| Crystal | Symmetry | Theory | Remark | Result | experimental value |
|---|---|---|---|---|---|
| cubic BaTiO3 | Pm-3m | WC | - | shear modulus (VRH average) 115.7 GPa; Hill Young's modulus E$_{H}$ 284.2 GPa; single-crystal elastic constant C11 309.0 GPa; single-crystal elastic constant C12 106.9 GPa; single-crystal elastic constant C44 126.7 GPa | Young's modulus = 120 GPa (cubic, ceramic, above Tc), C11 = 214 GPa (cubic), C12 = 140 GPa (cubic), C44 = 108 GPa (cubic, single crystal, paraelectric phase); BaTiO3 (tetragonal, P4mm): shear modulus = 67 GPa (293 K, polycrystal average from single-crystal data) |
| BaZrS3 | I4/mcm | DFT-PBEsol | - | shear modulus (VRH average) 35.33 GPa; Hill Young's modulus E$_{H}$ 91.74 GPa; single-crystal elastic constant C11 112.7 GPa; single-crystal elastic constant C12 46.39 GPa; single-crystal elastic constant C13 53.29 GPa | BaZrS3 (Pnma): Young's modulus = 84.2 GPa (single crystal, nanoindentation) |
| ordered AlP$_{0.2}$Sb$_{0.8}$ | I-4 | PET-MAD-S 1.6 (machine-learned potential) | - | shear modulus (VRH average) 31.33 GPa; Hill Young's modulus E$_{H}$ 79.14 GPa; single-crystal elastic constant C11 90.20 GPa; single-crystal elastic constant C12 34.85 GPa; single-crystal elastic constant C13 41.84 GPa; single-crystal elastic constant C33 83.94 GPa | - |
| Gd$_{3}$MgO | R-3m | SevenNet-0 (machine-learned potential) | - | shear modulus (VRH average) 28.05 GPa; Hill Young's modulus E$_{H}$ 72.35 GPa; single-crystal elastic constant C11 93.60 GPa; single-crystal elastic constant C12 37.92 GPa; single-crystal elastic constant C13 40.60 GPa; single-crystal elastic constant C33 90.71 GPa | - |
| Co2CuAl | P4/mmm | DFT (r2SCAN) | doubtful | shear modulus (VRH average) 50.35 GPa; Hill Young's modulus E$_{H}$ 137.5 GPa; single-crystal elastic constant C11 345.9 GPa; single-crystal elastic constant C12 17.38 GPa; single-crystal elastic constant C13 145.5 GPa; single-crystal elastic constant C33 220.3 GPa | - |
| BaPbBr | R-3m | vdW-DF-cx | - | shear modulus (VRH average) 11.86 GPa; Hill Young's modulus E$_{H}$ 31.52 GPa; single-crystal elastic constant C11 46.97 GPa; single-crystal elastic constant C12 29.83 GPa; single-crystal elastic constant C13 23.13 GPa; single-crystal elastic constant C33 36.02 GPa | - |
| Ga$_{3}$ScLa$_{4}$O$_{12}$ | P-1 | DFT-PBEsol | - | shear modulus (VRH average) 81.12 GPa; Hill Young's modulus E$_{H}$ 210.0 GPa; Poisson's ratio from the Hill-averaged bulk and shear moduli 0.294; polycrystalline longitudinal sound velocity 6.360 km/s; transverse sound velocity v$_{t}$ of the polycrystalline aggregate 3.433 km/s | - |
| Au2AlGaO4 | R-3m | MACE-MPA-0+D3(BJ) (machine-learned potential) | - | shear modulus (VRH average) 61.87 GPa; Hill Young's modulus E$_{H}$ 164.5 GPa; single-crystal elastic constant C11 247.2 GPa; single-crystal elastic constant C12 104.0 GPa; single-crystal elastic constant C13 92.07 GPa; single-crystal elastic constant C33 401.1 GPa | - |
| SiP | R-3m | rev-vdW-DF2 | - | shear modulus (VRH average) 33.40 GPa; Hill Young's modulus E$_{H}$ 79.60 GPa; single-crystal elastic constant C11 168.8 GPa; single-crystal elastic constant C12 33.28 GPa; single-crystal elastic constant C13 9.73 GPa | - |
| Ru$_{2}$LuLaO$_{6}$ | R3 | SevenNet-0 (machine-learned potential) | doubtful: it relaxed to a cell whose proportions differ from the given one's by over 8% | shear modulus (VRH average) 37.24 GPa; Hill Young's modulus E$_{H}$ 100.9 GPa; single-crystal elastic constant C11 177.2 GPa; single-crystal elastic constant C12 109.7 GPa; single-crystal elastic constant C13 79.52 GPa; single-crystal elastic constant C33 158.8 GPa | - |
| ZnSnSe$_{2}$ | P3m1 | PET-MAD-S 1.6+D3(BJ) (machine-learned potential) | - | shear modulus (VRH average) 14.03 GPa; Hill Young's modulus E$_{H}$ 36.04 GPa; single-crystal elastic constant C11 78.79 GPa; single-crystal elastic constant C12 32.17 GPa; single-crystal elastic constant C13 10.60 GPa; single-crystal elastic constant C33 28.06 GPa | - |
| AuK$_{5}$P$_{2}$ | R-3m | DFT-PBEsol | - | shear modulus (VRH average) 9.13 GPa; Hill Young's modulus E$_{H}$ 24.05 GPa; single-crystal elastic constant C11 38.60 GPa; single-crystal elastic constant C12 19.05 GPa; single-crystal elastic constant C13 6.62 GPa | - |
| Sc$_{4}$N$_{2}$Se$_{3}$ | C2/m | SevenNet-0 (machine-learned potential) | - | shear modulus (VRH average) 31.00 GPa; Hill Young's modulus E$_{H}$ 80.99 GPa; Poisson's ratio from the Hill-averaged bulk and shear moduli 0.306; polycrystalline longitudinal sound velocity 5.105 km/s; transverse sound velocity v$_{t}$ of the polycrystalline aggregate 2.697 km/s; θ$_{D}$ from the mean sound velocity 334.9 K | - |
| ordered Zn$_{2}$SnS$_{1.5}$Se$_{1.5}$ | Cm | DFT-PBEsol | - | shear modulus (VRH average) 12.07 GPa; Hill Young's modulus E$_{H}$ 29.68 GPa; Poisson's ratio from the Hill-averaged bulk and shear moduli 0.230; polycrystalline longitudinal sound velocity 2.820 km/s; transverse sound velocity v$_{t}$ of the polycrystalline aggregate 1.671 km/s | - |
| Au$_{3}$Y$_{4}$Sb | I4/mmm | PET-MAD-S 1.6 (machine-learned potential) | - | shear modulus (VRH average) 23.08 GPa; Hill Young's modulus E$_{H}$ 62.86 GPa; single-crystal elastic constant C11 107.4 GPa; single-crystal elastic constant C12 59.66 GPa; single-crystal elastic constant C13 59.32 GPa; single-crystal elastic constant C33 111.3 GPa | - |
| URb$_{2}$F$_{6}$ | P-62m | DFT-PBEsol | - | shear modulus (VRH average) 20.33 GPa; Hill Young's modulus E$_{H}$ 53.34 GPa; single-crystal elastic constant C11 72.66 GPa; single-crystal elastic constant C12 36.46 GPa; single-crystal elastic constant C13 22.81 GPa; single-crystal elastic constant C33 121.0 GPa | - |
| Pd$_{2}$PtCo | I-4m2 | EAM (force field) | - | shear modulus (VRH average) 69.24 GPa; Hill Young's modulus E$_{H}$ 190.1 GPa; single-crystal elastic constant C11 301.9 GPa; single-crystal elastic constant C12 222.0 GPa; single-crystal elastic constant C13 222.1 GPa; single-crystal elastic constant C33 308.3 GPa | - |
| ordered Cd$_{0.125}$Zn$_{0.875}$S$_{0.75}$Se$_{0.25}$ | P3m1 | MACE-MPA-0 (machine-learned potential) | - | shear modulus (VRH average) 27.03 GPa; Hill Young's modulus E$_{H}$ 70.95 GPa; single-crystal elastic constant C11 100.2 GPa; single-crystal elastic constant C12 49.02 GPa; single-crystal elastic constant C13 36.59 GPa; single-crystal elastic constant C33 122.8 GPa | - |
| ZnSc$_{2}$GdN | P4/mmm | MACE-MPA-0 (machine-learned potential) | - | shear modulus (VRH average) 56.29 GPa; Hill Young's modulus E$_{H}$ 141.5 GPa; single-crystal elastic constant C11 164.6 GPa; single-crystal elastic constant C12 79.32 GPa; single-crystal elastic constant C13 51.32 GPa; single-crystal elastic constant C33 180.2 GPa | - |
| Na$_{3}$LaS$_{3}$ | R-3 | PET-OMAD-S (machine-learned potential) | - | shear modulus (VRH average) 15.77 GPa; Hill Young's modulus E$_{H}$ 41.15 GPa; single-crystal elastic constant C11 61.32 GPa; single-crystal elastic constant C12 28.40 GPa; single-crystal elastic constant C13 25.86 GPa; single-crystal elastic constant C33 40.77 GPa | - |
| K2Li2SeTe | P4mm | SevenNet-0 (machine-learned potential) | - | shear modulus (VRH average) 10.64 GPa; Hill Young's modulus E$_{H}$ 26.82 GPa; single-crystal elastic constant C11 37.51 GPa; single-crystal elastic constant C12 8.04 GPa; single-crystal elastic constant C13 13.21 GPa; single-crystal elastic constant C33 25.06 GPa | - |
| LaZnHfAs3 | P21/m | PET-MAD-S 1.6 (machine-learned potential) | - | shear modulus (VRH average) 39.10 GPa; Hill Young's modulus E$_{H}$ 98.60 GPa; Poisson's ratio from the Hill-averaged bulk and shear moduli 0.261; polycrystalline longitudinal sound velocity 4.065 km/s; transverse sound velocity v$_{t}$ of the polycrystalline aggregate 2.312 km/s; θ$_{D}$ from the mean sound velocity 269.1 K | - |
| TiV2Ga3 | Cmmm | MACE-MPA-0 (machine-learned potential) | - | shear modulus (VRH average) 64.41 GPa; Hill Young's modulus E$_{H}$ 167.0 GPa; Poisson's ratio from the Hill-averaged bulk and shear moduli 0.297; polycrystalline longitudinal sound velocity 5.725 km/s; transverse sound velocity v$_{t}$ of the polycrystalline aggregate 3.078 km/s; θ$_{D}$ from the mean sound velocity 418.5 K | - |
| ordered TaW$_{0.25}$Mo$_{0.75}$ | Fmmm | MACE-MPA-0 (machine-learned potential) | - | shear modulus (VRH average) 80.93 GPa; Hill Young's modulus E$_{H}$ 221.2 GPa; maximum phonon frequency at Γ (simulation cell) 214.4 1/cm; energy relative to the ordered Pmmm structure 2.653 meV per atom; Poisson's ratio from the Hill-averaged bulk and shear moduli 0.366; polycrystalline longitudinal sound velocity 5.118 km/s | - |
| Cd$_{3}$S$_{2}$Se | R3m | PET-OMat-S (machine-learned potential) | - | shear modulus (VRH average) 16.79 GPa; Hill Young's modulus E$_{H}$ 45.31 GPa; single-crystal elastic constant C11 73.68 GPa; single-crystal elastic constant C12 41.41 GPa; single-crystal elastic constant C13 34.55 GPa; single-crystal elastic constant C33 82.72 GPa | - |
| Al$_{2}$AgSe$_{4}$ | P-42m | MACE-MPA-0 (machine-learned potential) | - | shear modulus (VRH average) 12.29 GPa; Hill Young's modulus E$_{H}$ 31.16 GPa; single-crystal elastic constant C11 27.69 GPa; single-crystal elastic constant C12 18.33 GPa; single-crystal elastic constant C13 16.76 GPa; single-crystal elastic constant C33 45.92 GPa | - |
| InNiRhMn | Pmmm | SevenNet-0 (machine-learned potential) | - | shear modulus (VRH average) 33.47 GPa; Hill Young's modulus E$_{H}$ 93.17 GPa; Poisson's ratio from the Hill-averaged bulk and shear moduli 0.392; polycrystalline longitudinal sound velocity 4.524 km/s; transverse sound velocity v$_{t}$ of the polycrystalline aggregate 1.909 km/s; θ$_{D}$ from the mean sound velocity 260.7 K | - |
| Nb8Pd | Fmmm | MACE-MPA-0 (machine-learned potential) | - | shear modulus (VRH average) 37.50 GPa; Hill Young's modulus E$_{H}$ 105.3 GPa; Poisson's ratio from the Hill-averaged bulk and shear moduli 0.403; polycrystalline longitudinal sound velocity 5.136 km/s; transverse sound velocity v$_{t}$ of the polycrystalline aggregate 2.068 km/s; θ$_{D}$ from the mean sound velocity 266.7 K | - |
| HgCd$_{5}$S$_{3}$Se$_{3}$ | P3m1 | SevenNet-l3i5 (machine-learned potential) | - | shear modulus (VRH average) 14.36 GPa; Hill Young's modulus E$_{H}$ 39.26 GPa; single-crystal elastic constant C11 69.04 GPa; single-crystal elastic constant C12 41.85 GPa; single-crystal elastic constant C13 35.38 GPa; single-crystal elastic constant C33 78.75 GPa | - |
| In$_{2}$Cd$_{2}$O$_{5}$ | R3m | MACE-MPA-0 (machine-learned potential) | - | shear modulus (VRH average) 26.11 GPa; Hill Young's modulus E$_{H}$ 72.90 GPa; single-crystal elastic constant C11 157.9 GPa; single-crystal elastic constant C12 118.4 GPa; single-crystal elastic constant C13 79.60 GPa; single-crystal elastic constant C33 179.4 GPa | - |
| In2Ga3P2Sb3 | R3m | PET-MAD-S 1.6 (machine-learned potential) | - | shear modulus (VRH average) 28.51 GPa; Hill Young's modulus E$_{H}$ 72.51 GPa; single-crystal elastic constant C11 92.51 GPa; single-crystal elastic constant C12 32.18 GPa; single-crystal elastic constant C13 29.46 GPa; single-crystal elastic constant C33 110.2 GPa | - |
| Sn$_{3}$AgNi$_{3}$ | Cm | MACE-MPA-0 (machine-learned potential) | - | shear modulus (VRH average) 32.10 GPa; Hill Young's modulus E$_{H}$ 85.80 GPa; Poisson's ratio from the Hill-averaged bulk and shear moduli 0.336; polycrystalline longitudinal sound velocity 3.898 km/s; transverse sound velocity v$_{t}$ of the polycrystalline aggregate 1.936 km/s; θ$_{D}$ from the mean sound velocity 248.1 K | - |